Task: estimate the r2SCAN result for BaAg2ZnSn (Imm2).
Answer: DOS within ~0.2 eV of E_F 0.325 states/eV per atom, polarization-averaged intraband plasma energy 4.168 eV and direction-averaged resistivity scaling figure of merit (ρ_0λ) 21.16 10⁻¹⁶ Ω m²

Task: estimate the r2SCAN+D4 result for tetragonal intermetallic RbMg4Bi3 (P4/mmm).
Answer: reciprocal of the direction-averaged inverse hole effective mass 0.467 m_e

Q: What does HSE06 give for orthorhombic intermetallic TiW (Imma)?
A: The cell volume per atom is 16.1 Å³/atom.

Q: What does CAM-B3LYP give for wurtzite BP (uniaxial [11-20] strain of +0.8%)?
A: The calculated min. direct gap is 6.553 eV, the strain-induced change in total energy is 0.900 meV/atom and the uniaxial tensile stress (negative in compression) is 3.423 GPa.
When BP (F-43m) is measured, the smallest direct gap is 4.25 eV (film, photo- and electroreflectance).

Task: estimate the r2SCAN result for Fe4Al3 (I4/mmm) (+1.5% uniaxial strain along [001]).
Answer: average strain perpendicular to the loading direction -0.509 %

Task: estimate the PBEsol result for cubic Cu7Si (copper silicide) (Fm-3m) (uniaxial [110] strain of +0.5%).
Answer: cell volume per atom 11.4 Å³/atom

Task: estimate the TPSS result for tetragonal ordered Mg0.5Cd0.5S (P-4m2).
Answer: calculated min. direct gap 2.235 eV

Task: estimate the PBEsol result for orthorhombic CaLu2O4 (calcium lutetium oxide) (Cmcm).
Answer: calculated VBM–CBM gap 2.88 eV

Task: estimate the PET-OMat-S (machine-learned potential) result for rhombohedral AuSbSe2 (R-3m).
Answer: G_H 5.18 GPa, E_VRH 14.86 GPa, single-crystal elastic constant C11 37.83 GPa, single-crystal elastic constant C12 25.72 GPa, single-crystal elastic constant C13 43.38 GPa and single-crystal elastic constant C33 118.1 GPa

Task: estimate the SevenNet-l3i5 (machine-learned potential) result for tetragonal Cu2NiSiS4 (I-42m) (remark: not the ground state; without LO-TO splitting).
Answer: highest-frequency Γ mode without LO–TO splitting 451 cm^-1

Task: estimate the WC result for orthorhombic Nb2VN3 (niobium vanadium nitride) (Amm2) (remark: doubtful: it includes the strain energy of another functional's geometry).
Answer: ΔH_f -1.51 eV/atom

Task: estimate the PBEsol result for orthorhombic ordered Cs0.5Rb0.5S (Imm2).
Answer: reciprocal of the direction-averaged inverse hole effective mass 2.182 m_e, G_H 4.67 GPa, E_VRH 12.67 GPa, polycrystalline Poisson's ratio ν (Hill average) 0.356 and polycrystalline P-wave velocity 2.628 km s⁻¹

Task: estimate the r2SCAN result for tetragonal SrCuSeF (P4/nmm) (uniaxial [110] strain of -1%).
Answer: strain-induced change in total energy 0.374 meV/atom and uniaxial tensile stress (negative in compression) -0.663 GPa

Task: estimate the LDA result for B2 CoSi (uniaxial [001] strain of +0.5%).
Answer: cell volume per atom 10.2 Å³/atom

Task: estimate the HISS result for Ni3SnN (Pm-3m) (+1.5% biaxial strain in the (111) plane).
Answer: cell volume per atom 11.4 Å³/atom

Task: estimate the PBEsol result for tetragonal Cs2SeI4 (I4/mmm) ((001) plane strained biaxially by -2.4%).
Answer: static dielectric constant κ 7.6

Q: What does WC give for rhombohedral Ta6CN5 (R32)?
A: The DOS within ~0.4 eV of E_F is 0.320 states/eV per atom.

Q: What does MACE-MPA-0 (machine-learned potential) give for Cs2Sb2OTe3 (P1) (remark: without LO-TO splitting)?
A: The highest-frequency Γ mode without LO–TO splitting is 493 cm^-1.

Task: estimate the HSE06 result for RbICl2 (P63/mmc).
Answer: calculated min. direct gap 3.433 eV

Task: estimate the HSE06 result for orthorhombic Mg3V2O8 (magnesium vanadium oxide) (Cmce).
Answer: cell volume per atom 11.0 Å³/atom

Task: estimate the r2SCAN+D3(BJ) result for orthorhombic Sr2ZnO3 (strontium zinc oxide) (Pnma) (+2% equibiaxial strain in (100), other strain components zero).
Answer: mean electronic dielectric constant ε_∞ 3.764 and polarization-averaged long-wavelength refractive index 1.940

Task: estimate the rSCAN result for beta-BaZn2P2 (remark: doubtful: the gap is so narrow that the bands may be crossed or inverted).
Answer: calculated min. direct gap 0.560 eV

Q: What does revTPSS give for RuRh7 (Fm-3m) (on the lattice of RuPt7)?
A: The calculated VBM–CBM gap is 0.00 eV.

Q: What does PBEsol give for Fe2Co (P-3m1) (+3% biaxial strain in the (0001) plane, other dimensions held) (remark: without LO-TO splitting)?
A: The highest-frequency Γ mode without LO–TO splitting is 278 cm^-1.

Q: What does LDA give for tetragonal ZrMo2N (zirconium molybdenum nitride) (P4/nmm) (remark: doubtful: it includes the strain energy of another functional's geometry)?
A: The ΔH_f is -1.04 eV/atom.

Task: estimate the r2SCAN result for orthorhombic Cu2HgSnSe2Te2 (Fmm2).
Answer: lowest Γ-point phonon frequency excluding acoustic modes (imaginary reported as negative) 31.70 cm^-1

Q: What does r2SCAN give for rhombohedral YSc2AlN4 (yttrium scandium aluminum nitride) (R-3m) (P = 3 GPa)?
A: The lowest Γ-point phonon frequency excluding acoustic modes (imaginary reported as negative) is 140.5 cm^-1.

Q: What does MACE-MPA-0 (machine-learned potential) give for tetragonal intermetallic AlTiTa (P4/nmm)?
A: The cell volume per atom is 17.3 Å³/atom.

Q: What does PET-OMAD-S (machine-learned potential) give for monoclinic ordered Hf0.25Zr0.75Ga (Cm)?
A: The cell volume per atom is 18.6 Å³/atom.

Task: estimate the rVV10 result for tetragonal intermetallic HfCo2Cu (P4/mmm).
Answer: DOS within ~0.2 eV of E_F 0.861 states/eV per atom, ⟨v_F⟩ 1.993 10⁵ m/s, spin polarization around the Fermi energy -76.48 % and maximum atom-resolved spin moment 0.454 Bohr magnetons

Task: estimate the r2SCAN result for orthorhombic Ti4N3 (titanium nitride) (Cmmm).
Answer: ΔH_f -1.76 eV/atom

Task: estimate the HSE06 result for trigonal Mg3Cu3S4Te2 (P3m1).
Answer: calculated VBM–CBM gap 0.00 eV